crystal; symmetry; theory; K0 [GPa]; experiment
Fe2CoPt5; P4/mmm; DFT (r2SCAN); 235; -
orthorhombic C1 N1 Zr4; Imma, #74; DFT-PBEsol; 139; -
tetragonal Ca3 Ga2 O12 Sn3; I41/acd, #142; DFT (r2SCAN); 127; -
tetragonal Cu1 Dy1 In5; P4/mmm, #123; DFT (LDA); 74; -
tetragonal B1 Ga1 P2; I-42d, #122; DFT (r2SCAN); 121; -
Y4SiC2; Cmcm; r2SCAN+rVV10; 95; -
RuSb; Pnma; DFT-PBEsol; 165; -
triclinic Cu19 Sn16; P1, #1; DFT (r2SCAN); 94; -
triclinic Au8 Br8 Cs8 I15 Ni1; P1, #1; r2SCAN+rVV10; 16; -
monoclinic Ga1 O3 Sc1; C2/m, #12; DFT-PBEsol; 153; -
LiGa(PO4)F; P-1; DFT (r2SCAN); 103; -
MoMn16Rh15Si16; Cm; DFT (r2SCAN); 151; -
tetragonal Ga1 Pb2 Sb1; I-42d, #122; DFT-PBEsol; 35; -
tetragonal Mg1 Ni2 Y2; P4/mbm, #127; DFT (r2SCAN); 74; -
tetragonal Cu2 Hg1 Tm2; P4/mbm, #127; DFT (r2SCAN); 86; -
hexagonal Au5 Pb1; P-62m, #189; r2SCAN+rVV10; 58; -
monoclinic Cu2 O1 Sc6; C2/m, #12; DFT (r2SCAN); 84; -
monoclinic Cs3 Ga1 Se3; P21/c, #14; r2SCAN+rVV10; 17; -
MnZr(BO3)2; R-3; r2SCAN+U; 146; -
Sr2CuO2Se; P4/mmm; DFT (r2SCAN); 80; -
hexagonal Bi3 Nd5; P63/mcm, #193; r2SCAN+rVV10; 61; -
zircon dysprosium vanadate; -; r2SCAN+rVV10; 151; bulk modulus = 118 GPa (powder, high-pressure X-ray diffraction in boron nitride)
GdTaRu2; P4/mmm; DFT (r2SCAN); 170; -
rhombohedral N4 Y1 Zr3; R-3m, #166; DFT (r2SCAN); 238; -